monoclinic Al12Sb3PAs8 [Cm] was studied in GGA-PBE, where its mean atomic volume equals 24.8 Å3/atom. In experiments on LiPdGa2 (Fm-3m), the volume is 13.87 Å³/atom (diffraction). Within MS2, cubic LiPdGa2 [Fm-3m] is found to have a mean atomic volume of 14.1 Å3/atom. Within PBE+U, orthorhombic Ba2CoMnO5 [Ima2] is found to have a mean atomic volume of 14.8 Å3/atom. Within GGA-PBEsol, IrAgCuAl9 [P4mm] is found to have a mean atomic volume of 15.1 Å3/atom.